Computed values

GGA-PBE gives Cd2SSe(11-20) surface (P3m1) (slab thickness = 8.6 Å) an ionization potential of 5.97 eV. LDA predicts that Co2Au2In3Al3 intermetallic (Pm) (remark: doubtful: it includes the strain energy of another functional's geometry) has an E_f of -0.24 eV atom⁻¹. GGA-PBE gives VTaC2 (vanadium tantalum carbide) (P4/mmm) a cell parameter a of 3.078 Å, a lattice parameter c of 4.333 Å, a crystal density of 10.35 g/cc, a nearest-neighbor distance averaged over all atoms of 2.167 Å and a smallest interatomic separation of 2.167 Å. GGA-PBEsol gives Hf on the Ti site (Hf_Ti) (5-fold site) in Pb3ZrTi2O9 (lead zirconium titanium oxide) (Pm) (on 1 of 4 sublattice sites) a cell parameter a of 5.790 Å, a cell parameter along the b axis of 4.005 Å, a lattice parameter c of 9.014 Å, a mean dopant-site bond length (CN = 5) of 2.042 Å and a relative change in volume per atom of 1.611 %. r²SCAN predicts that InGaS2 (indium gallium sulfide) (R3m) has a computed width of the largest electronic gap close to E_F of 1.385 eV and a computed energy of the lowest unoccupied state relative to the highest occupied state of 1.385 eV. LDA predicts that the (1 1 0) surface of Fe2CoCu intermetallic (Pmmm) (slab thickness = 6.0 Å) (remark: doubtful) has a density of states N(E) averaged over approximately E_F ± 0.2 eV of 1.225 states/eV per atom and a spin polarisation near the Fermi level of -51.05 %. GGA-PBE predicts that GeZrO4(1 0 0) surface (Cmmm) (slab thickness = 9.8 Å) has an ionization potential of 7.42 eV. PBE+D3(BJ) predicts that a neutral Se vacancy in Sb2SeTe2 (R3m) (35-atom cell) has a mean outward relaxation of the nearest neighbours around the defect of -0.100 Å and a largest displacement of a host atom of 0.105 Å. HSE06@PBE gives NaGe2N3(1 1 0) surface (Cmc2_1) (slab thickness = 10.1 Å) an ionization potential of 5.57 eV. GGA-PBE gives Sn2SiGeO8 (P1) (remark: doubtful: it includes the strain energy of another functional's geometry) an E_f of -1.73 eV atom⁻¹. HSE06@PBE gives the (1 0 1) surface of sellaite (MgF2) (slab thickness = 10.3 Å) a computed smallest direct gap of 8.368 eV. As measured, bulk MgF2 (P42/mnm) has a band gap of 12.4 eV (reflectance). GFN1-xTB (tight binding) predicts that Cl on the Se site (Cl_Se) in a sheet of NbWS3Se (25% Cl doping) has a density of states N(E) averaged over approximately E_F ± 0.4 eV of 0.495 states/eV per atom. LDA predicts that the (1 1 0) surface of CoNiAl2 intermetallic (P4/mmm) (slab thickness = 4.1 Å) has a magnetization M of 0.00 μB per atom. r²SCAN gives a freestanding sheet of WSeTe (P6_3mc) (2-layer slab) (remark: doubtful) an ionization potential of 5.49 eV. GGA-PBE gives a neutral vacant Ba site (Vac_Ba) in BaSrTi2O6 (barium strontium titanium oxide) (I4mm) (supercell of 40 atoms) (remark: doubtful: the moment doesn't fit the electron count, so bands are partly filled on this k-mesh) a total magnetic moment per cell of 0.854 μB and a largest atomic spin magnetic moment of 0.054 μB. GGA-PBEsol gives the (11-20) surface of KNdTe2 (potassium neodymium telluride) (R-3m) (slab thickness = 4.6 Å) a density of states N(E) averaged over approximately E_F ± 0.2 eV of 1.774 states/eV per atom, a spin polarisation near the Fermi level of 99.97 % and a largest atomic spin magnetic moment of 3.002 μB. HSE06@PBE predicts that a (110) film of SnSeS (about 8 Å thick ({100} on the underlying cubic axes)) has a computed smallest direct gap of 1.491 eV. LDA gives a freestanding sheet of TiOCl (Pmmn) (1 monolayer) a work function Φ of 5.46 eV. PW91 gives Ag3Cu5O4 (silver copper oxide) (P2/m) a computed width of the largest electronic gap close to E_F of 0.489 eV and a computed energy of the lowest unoccupied state relative to the highest occupied state of 0.489 eV. HSE06 predicts that the (11-20) surface of CaMg2Bi2 intermetallic (P-3m1) (slab thickness = 9.6 Å) has an electron affinity (EA) of 3.31 eV. r²SCAN predicts that SrCa3Pb12 intermetallic (Im-3m) has a crystal density of 9.238 g/cc, a nearest-neighbor distance averaged over all atoms of 3.463 Å, a cell parameter a of 9.894 Å, an average bond length from Sr to its 12 closest atoms of 3.539 Å and an average bond length from Ca to its 12 closest atoms of 3.485 Å. GGA-PBE predicts that a (110) film of YScN2 (about 10 Å thick ({100} on the underlying cubic axes), with Ga for the outermost Y) has an electron affinity (EA) of 4.48 eV. GGA-PBEsol gives CsC8 (cesium carbide) (P6/mmm) an average volume per atom of 13.9 A^3/atom. r²SCAN gives TiW3Fe8 (P3m1) (remark: doubtful: it includes the strain energy of another functional's geometry) an E_f of 0.36 eV atom⁻¹. BLYP predicts that bcc Mo(1 1 1) surface (slab thickness = 3.6 Å) has a density of states N(E) averaged over approximately E_F ± 0.2 eV of 1.869 states/eV per atom. PET-OMat-S (machine-learned potential) gives PdCoO2 delafossite an average volume per atom of 10.5 A^3/atom. GGA-PBEsol predicts that a neutral vacant S site (Vac_S) in ReSTe (I-4m2) (24-atom host supercell, chemical potentials taken from the elemental phases) (remark: doubtful: it includes the strain energy of another functional's geometry) has a formation enthalpy of 4.55 eV. r²SCAN predicts that C54-TiSi2 has a density of states N(E) averaged over approximately E_F ± 0.2 eV of 0.342 states/eV per atom. GGA-PBEsol gives GaBNP (Pmn2_1) an average volume per atom of 11.6 A^3/atom. rev-vdW-DF2 gives a neutral W vacancy in WMoTe4 (P-6m2) (24-atom cell) a computed energy of the lowest unoccupied state relative to the highest occupied state of 0.000 eV. LDA gives body-centered cubic Au(1 1 1) surface (slab thickness = 4.8 Å) (remark: doubtful: it includes the strain energy of another functional's geometry) a specific surface energy of 1.88 J m⁻². Experimentally, Au (Fm-3m) has a mean surface energy of 1.41 J/m² (near melting point). rev-vdW-DF2 gives a neutral W-on-Te antisite defect (W_Te) (site 1 of 3) in NbWSTe3 (P3m1) (supercell of 24 atoms) a density of states N(E) averaged over approximately E_F ± 0.4 eV of 0.310 states/eV per atom.